La₅TiSe₄ in I4/m by DFT (PBEsol) => formation energy from the elements -1.4 eV per atom
Mn₂Co₃Si in P6₃/mmc by DFT (PBEsol) => net magnetization 1.5 μ_B/atom
LuZrBi in P4/nmm by r2SCAN meta-GGA => formation energy from the elements -0.6 eV per atom
Lu₅N₃O₃ in Pmm2 by HSE06 hybrid DFT => calculated electronic band gap 3.3 eV
MgHgZn2TeSe3 in Cm, +3% biaxial strain in the (001) plane, other dimensions held by HSE06 hybrid DFT => ⟨d_NN⟩ 2.592 Å, shortest Mg–neighbor distance in the first coordination shell 2.619 Å, first-shell Mg bond distance (max.) 2.816 Å
AlCu₁₁ in C2/m by PET-OMat-S (machine-learned potential) => frequency of the lowest Γ-point optical mode (negative values denote imaginary frequencies) 109.3 cm-1
EuSi2 in I41/amd by DFT (PBEsol) => density ρ 5.885 g/cm^3, ⟨d_NN⟩ 2.559 Å, unit-cell edge length a 4.140 Å, c 13.71 Å, average distance from the Eu site to its 12 nearest neighbors 3.123 Å [experiment: density 5.46 g/cm³ (tetragonal), a = 4.29 Å]
FeCoPd₄Ni₅ in Cm, ε_biax = +3% in the (001) plane by r2SCAN meta-GGA => volume per atom 13 A^3/atom
Nb₄Ta₃Mo₂ in P3̄m1, constrained to the Nb₄W₃Mo₂ lattice by MACE-MPA-0 (machine-learned potential) => Voigt–Reuss–Hill shear modulus 38.20 GPa, VRH Young's modulus 109.3 GPa, C11 317.4 GPa, C12 230.4 GPa, C13 248.4 GPa, C33 285.2 GPa
Mn2TiS4 in Cm, +0.8% biaxial strain in the (001) plane by r2SCAN meta-GGA => first-shell S bond distance (max.) 2.674 Å, relative change in the (001) interplanar spacing -0.532 %
Ta5W3 in R32, -1% uniaxial strain along [0001] by vdW-DF-C09 => DOS within ~0.2 eV of E_F 1.042 states/eV per atom
Au2CdGeTe4 in I-42m by DFT (PBEsol) (remark: without LO-TO splitting) => top zone-centre optical mode 218 cm-1
CsHI₂ in I4/mcm, -1% [100] uniaxial strain by HSE06 hybrid DFT => electron effective mass 0.66 m_0
Ta₂Re₂Se₅Te₃ in P3m1 by DFT-LDA => DOS within ~0.4 eV of E_F 0.752 states/eV per atom, max. atomic spin moment m_s 0.001 Bohr magnetons
Mg₃ZnS₄ in P4̄3m by HSE06 hybrid DFT => calculated electronic band gap 4.1 eV
CdHfF₆ in P4/mmm by DFT-LDA (remark: without LO-TO splitting) => top zone-centre optical mode 681 cm-1
IrCo₄ in I4/m by r2SCAN meta-GGA => net magnetization 1.7 μ_B/atom
VCrNi₁₂In₂ in I4/mmm by PET-OMat-S (machine-learned potential) => frequency of the lowest Γ-point optical mode (negative values denote imaginary frequencies) 83.04 cm-1
alpha-SeO₂, -2.4% [100] uniaxial strain by rev-vdW-DF2 => median energy of optical transitions 6.198 eV, strain energy E_s 0.738 meV per atom, σ_uniaxial (tensile > 0) -0.491 GPa
C₁₁H₁₅CuCl₂N₂O₂ in P1, constrained to the C₁₁H₁₅AuCl₂N₂O₂ lattice by PBEsol0 => calculated electronic band gap 2.2 eV
MnGe in P6/mmm, spins ferromagnetic by MVS => DOS within ~0.4 eV of E_F 0.462 states/eV per atom, spin polarization near E_F -10.32 %, max. atomic spin moment m_s 2.620 Bohr magnetons [experiment: MnGe (P213): ordered moment 1.81 μB (for Mn, in a model of a helix of constant moment, at 1.8 K, by neutron diffraction, on a powder)]
Nb₂AlN in P6₃/mmc by PET-OMat-S (machine-learned potential) => C44 136.0 GPa, Poisson's ratio (Voigt–Reuss–Hill average) 0.310, longitudinal sound speed in the polycrystalline material 6.612 km/s, S-wave velocity of the polycrystalline material 3.467 km/s, Debye temperature from elastic constants 476.1 K
In₂Fe₂STe₃ in P3m1 by r²SCAN+D3(BJ) => volume per atom 29 A^3/atom
ZrMnO₄ in P2₁/c, external pressure of 6 GPa by WC => max. atomic spin moment m_s 2.612 Bohr magnetons
BaSr₃Pd in I4mm by DFT (PBEsol) => volume per atom 45 A^3/atom
CaNi₂Pd₂In₆ in Amm2 by r2SCAN meta-GGA => formation energy from the elements -0.4 eV per atom
Ta₂V₂CrRh in P1̄ by r2SCAN meta-GGA => DOS within ~0.4 eV of E_F 0.721 states/eV per atom, E − E(Amm2 ordering) 26.58 meV per atom
FeCl₂F₆ in R3̄ by r²SCAN+D3(BJ) => calculated electronic band gap 0.0 eV
CdHfN₂ in P3m1 by PET-OMAD-S+D3(BJ) (machine-learned potential) => formation energy from the elements -1.0 eV per atom
rock-salt CdO by PET-OMAD-S (machine-learned potential) (remark: without LO-TO splitting) => top zone-centre optical mode 264 cm-1 [experiment: highest zone-centre phonon 262 cm⁻¹ (rocksalt, infrared measurements)]
Sn₃O₄ in P2₁/c, +3% biaxial strain in (100), no Poisson relaxation by HSE06 hybrid DFT => calculated lowest direct bandgap 3.047 eV
Cu₂SiSe₃ in Cc, ε_biax = +0.75% in the (010) plane by TASK => calculated lowest direct bandgap 1.083 eV